Calculated properties

ZrHfO4 in P-4m2, +2% biaxial strain in the (001) plane by HSE06@PBE => theoretical lowest direct bandgap 5.984 eV
D024 HfPt3 in P63/mmc by vdW-DF-cx (remark: doubtful: it includes the strain energy of another functional's geometry) => ΔH$_f$ -1.10 eV atom⁻¹ [lab value: formation enthalpy = -513 kJ/mol (298 K)]
4H-carborundum, under uniaxial strain of -2.4% in the [0001] direction, other dimensions fixed by GFN1-xTB (tight binding) => softest optical mode frequency at q = 0 (negative if unstable) 165.4 cm⁻¹
Cd1 Rh2 Sn1 in Fm$\bar{3}$m by DFT (PBE) => theoretical band gap E$_g$ 0.00 eV
Ce1 O6 Th2 in Immm, +1.6% axial strain in the [001] direction by r2SCAN+D4 (remark: doubtful) => harmonic mean of the directional hole effective masses 1.301 m_0
Au2 Cu1 Sn3 in P$\bar{3}$m1 by SevenNet-l3i5 (machine-learned potential) => ΔH$_f$ -0.14 eV atom⁻¹
boron monoarsenide (BAs) in P6$_3$/mmc, +1% isotropic strain within the (0001) plane by rev-vdW-DF2 => volume 18.6 Å³/atom [lab value: unstrained BAs (F-43m): volume = 13.63 Å³/atom (diffraction)]
ordered CdSe$_{0.4}$Te$_{0.6}$ in Cm by HSE06@PBE => theoretical lowest direct bandgap 1.071 eV
ordered W$_{0.5}$Mo$_{0.5}$S$_2$, nanosheet, in-plane uniaxial ε = +2%, ⊥ shortest lattice translation by TPSS => theoretical lowest direct bandgap 1.752 eV
Co1 Hf1 Ni1 Si2 in I$\bar{4}$m2, -1.5% axial strain in the [001] direction by DFT (PBE) => volume 13.5 Å³/atom
RhAgCu4 in Cm, on the lattice of NiAgCu4 by DFT (PBEsol) => theoretical band gap E$_g$ 0.00 eV
Ga5 In1 Te6, nanosheet, biaxial in-plane strain ε = +1.2% by r2SCAN+D3(BJ) => ionization energy 5.37 eV
tungsten(IV) sulfide (WS$_2$) in P6$_3$/mmc, +3% axial strain in the [1$\bar{1}$00] direction by GFN1-xTB (tight binding) (remark: without LO-TO splitting) => top zone-centre optical mode 442 cm⁻¹ [lab value: unstrained WS2 (P63/mmc): highest zone-centre phonon = 438.3 cm⁻¹ (powder, 300 K, infrared reflectance)]
1T-stannic selenide, +2.4% isotropic strain within the (0001) plane by r2SCAN+rVV10 => softest optical mode frequency at q = 0 (negative if unstable) 123.7 cm⁻¹
Ge1 Ni4 Pt4 Si7 in Pm, -1.2% isotropic strain within the (001) plane by DFT (PBE) => unit-cell edge length a 7.893 Å, unit-cell parameter b 3.475 Å, cell parameter along the c axis 8.092 Å, ρ 9.651 g/cm³, ⟨d$_{NN}$⟩ 2.351 Å, minimum first-shell distance around Ge 2.405 Å
C1 Ge1 Si1 in Imm2, -2% isotropic strain within the (001) plane by DFT (PBEsol) => volume 13.8 Å³/atom